First-principles data

At the PET-MAD-S 1.6 (machine-learned potential) level, Zr₄Co₃NiSi₄ (space group Pm) shows a volume per atom of 15 A^3/atom.

According to HSE06+D3(BJ), ordered SnS₀.₈Se₁.₂ (space group P3m1) has a calculated Eg of 1.2 eV. Measurements on SnS0.8Se1.2 (alloy, P-3m1) find an optical gap of 1.53 eV (300 K, piezoreflectance).

At the MS-B86bl level, Cs₄Mg₂Cd₂Sb₃As (space group Fmm2) (under 2 GPa pressure) shows a directionally averaged hole effective mass (harmonic mean) of 0.395 m_0.

According to DFT-r2SCAN, InGaZnO₄ (space group R3m) ((101̄0) in-plane biaxial strain of +0.5%) (remark: doubtful) has a directionally averaged hole effective mass (harmonic mean) of 1.252 m_0.

According to DFT-PBEsol, ordered EuS₀.₅Te₀.₅ (space group P4/mmm) has a lattice parameter a of 4.303 angstrom, a c of 6.098 angstrom, a crystallographic density Dx of 6.818 g/cm³, a mean distance to the closest neighbouring atom of 3.043 angstrom, a shortest Eu nearest-neighbour distance of 3.043 angstrom and a maximum first-shell Eu–neighbour separation r_max of 3.049 angstrom.

At the B3PW91 level, C6H8N10O10 (space group P-1) (+0.8% biaxial strain in the (010) plane) shows a calculated Eg of 3.9 eV.

According to DFT-r2SCAN, CaAuBi (space group P6₃mc) has a power reflection coefficient at 589 nm of 50.72 %, an optical constant n at 589 nm of 4.417, an extinction coefficient at 589 nm of 2.551, an optical constant n at 193 nm of 1.364 and an extinction coefficient at 193 nm of 1.998.

At the DFT-r2SCAN level, L21 TiRu₂Ga shows an electronic DOS in a window of about ±0.2 eV centered on the Fermi energy of 0.823 states/eV per atom, an average band velocity magnitude at EF of 3.459 10⁵ m/s, a polycrystalline shear modulus in the Voigt-Reuss-Hill approximation of 99.94 GPa, an E_Hill of 262.2 GPa, a C11 of 345.1 GPa and a C12 of 175.3 GPa.

According to DFT-PBEsol, RhPd₈ (space group I4/mmm) ((001) in-plane biaxial strain of +0.75%) has a volume per atom of 14 A^3/atom.

At the PET-OMat-S (machine-learned potential) level, NiPt₄Al₅ (space group P3m1) shows a bulk modulus K of 135 GPa.

According to MACE-MPA-0 (machine-learned potential), YbAsO4 (space group I41/amd) (-3% uniaxial strain along [001]) has a total energy per atom referenced to zero strain of 6.500 meV per atom and a uniaxial stress (+ tensile, − compressive) of -4.825 GPa.

At the DFT-PBEsol level, TiMnCoGa (space group F4̄3m) ((001) in-plane biaxial strain of -1.6%) shows a volume per atom of 12 A^3/atom.

At the LDA+U level, C₄Cl₃CoO₄Pb (space group R3) (remark: doubtful) shows a directionally averaged hole effective mass (harmonic mean) of 3.324 m_0.

At the HSE06+BSE level, SrGa₂P₂ (space group P6₃/mmc) shows a median of the energy distribution of optical transitions of 3.723 eV.

According to DFT-HSE06, HfNb2Si2C5 (space group R3m) (-4.5% biaxial strain in the (0001) plane) has a calculated Eg of 0.0 eV.

According to DFT-r2SCAN, CuSbAs₂ (space group I4̄2d) ((001) in-plane biaxial strain of -3%) has a lattice parameter a of 5.597 angstrom, a c of 12.01 angstrom, a crystallographic density Dx of 5.918 g/cm³, a mean distance to the closest neighbouring atom of 2.419 angstrom, a shortest Sb nearest-neighbour distance of 2.641 angstrom and a maximum first-shell Sb–neighbour separation r_max of 2.641 angstrom.

At the PET-OMat-S (machine-learned potential) level, Sr2WInO6 (space group Fm-3m) shows a volume per atom of 14 A^3/atom.

At the B3PW91 level, HgZn₇S₇Se (space group P3m1) shows a calculated min. direct gap of 1.538 eV and a median of the energy distribution of optical transitions of 7.325 eV.

According to r2SCAN+D3(BJ), BiTaTe4 (space group C2/m) has a heat of formation of -0.2 eV/atom.

According to DFT-PBEsol, Ga₃Al₃N₅P (space group Pmm2) (uniaxial strain ε = -1% along [010]) has a power reflection coefficient at 589 nm of 18.56 %, an optical constant n at 589 nm of 2.509, an extinction coefficient at 589 nm of 0.102, an optical constant n at 193 nm of 2.478 and an extinction coefficient at 193 nm of 1.933.

At the DFT-PBEsol level, PbSiAs₂ (space group I4̄2d) shows a heat of formation of 0.1 eV/atom.

At the BLYP level, MgTe (space group F-43m) (at 3 GPa) shows a CBM effective mass of 0.18 m_0.

According to DFT-HSE06, Cu₉In₂Ge (space group P4/mmm) ((110) in-plane biaxial strain of +2%) has a calculated Eg of 0.0 eV.

At the v2-sregTM level, V2NbGa2 (space group P4/mbm) shows an electronic DOS in a window of about ±0.2 eV centered on the Fermi energy of 0.507 states/eV per atom.

At the DFT-HSE06 level, Zn₄AlGaO₇ (space group P6₃/mmc) ((0001) in-plane biaxial strain of +1.5%) shows a calculated Eg of 3.0 eV.

At the rev-vdW-DF2 level, TiSHCl (space group R3m) shows a volume per atom of 15 A^3/atom.

At the DFT-r2SCAN level, MgTlO₆Br (space group P312) shows an electronic DOS in a window of about ±0.4 eV centered on the Fermi energy of 0.445 states/eV per atom.

According to MACE-MPA-0 (machine-learned potential), SbAlBP₃ (space group Imm2) (remark: doubtful: it relaxed to a cell whose proportions differ from the given one's by over 8%) has a softest optical mode frequency at q = 0 (negative if unstable) of 54.64 cm-1.

According to M06-SX, CrInTe₄ (space group P2/m) (uniaxial strain ε = -4.5% along [010]) has a maximum site-projected spin moment of 3.306 μB.

At the r2SCAN+D3(BJ) level, PdO2F2 (space group P-1) shows a heat of formation of -0.9 eV/atom.

According to DFT-r2SCAN, K₂CdSiS₄ (space group I4̄2m) has a volume per atom of 28 A^3/atom.

According to DFT-HSE06, MgGa₂SiAs₄ (space group Ama2) has a heat of formation of -0.4 eV/atom.